{"formula": "indium antimonide", "sg": "P-6m2", "xc": "LAK", "theoretical band gap [eV]": 0.0, "measured": "InSb (zinc blende, F-43m): band gap 0.23 eV (literature experimental data extrapolated to 0 K)"}
{"formula": "silver selenide", "sg": "Fm-3m", "case": "constrained to the Ag2S lattice", "xc": "PBE", "theoretical band gap [eV]": 0.0, "measured": "unstrained Ag2Se (P212121): band gap 0.08 eV (293 K)"}
{"formula": "GeSi2", "sg": "Cm", "case": "+2% strain along [100], no Poisson relaxation", "xc": "GLLB-SC", "theoretical band gap [eV]": 0.7}
{"formula": "PtMgO2", "sg": "R-3m", "xc": "PW91", "theoretical band gap [eV]": 0.0}
{"formula": "CoAgCu2", "sg": "P4/mmm", "case": "at 7.5 GPa", "xc": "r2SCAN+rVV10", "theoretical band gap [eV]": 0.0}
{"formula": "BaSrTi2O6", "sg": "R3m", "case": "+1.5% biaxial strain in the (0001) plane", "xc": "PBE", "theoretical band gap [eV]": 2.3, "measured": "Ba0.5Sr0.5TiO3 (alloy, Pm-3m): optical gap 3.2 eV (film, spin-coated at 8000 rpm on Si, annealed at 850 C, Tauc plot from reflectance)"}
{"formula": "ordered Sn0.5Ge2.5V2", "sg": "Imm2", "case": "constrained to the SnSi4Ge5 lattice", "xc": "PBEsol", "remark": "doubtful", "theoretical band gap [eV]": 0.0}
{"formula": "Si2TiO6", "sg": "I4/mmm", "xc": "GW (G0W0@PBE)", "theoretical band gap [eV]": 1.5}
{"formula": "ordered Sn0.5Ge0.25Si0.25", "sg": "P3m1", "case": "under an applied pressure of 4.5 GPa", "xc": "PW91", "theoretical band gap [eV]": 0.0}
{"formula": "Pd3Cu3Sn2", "sg": "R-3m", "case": "constrained to the Ni3Cu3Sn2 lattice", "xc": "optB88-vdW", "theoretical band gap [eV]": 0.0}
{"formula": "HfCd2", "sg": "P63/mmc", "case": "under biaxial strain of +2% in the (0001) plane", "xc": "PBE", "theoretical band gap [eV]": 0.0}
{"formula": "aluminum phosphide", "sg": "P63/mmc", "xc": "HSE06", "theoretical band gap [eV]": 1.2, "measured": "AlP (phase not stated): band gap 2.45 eV (approximate)"}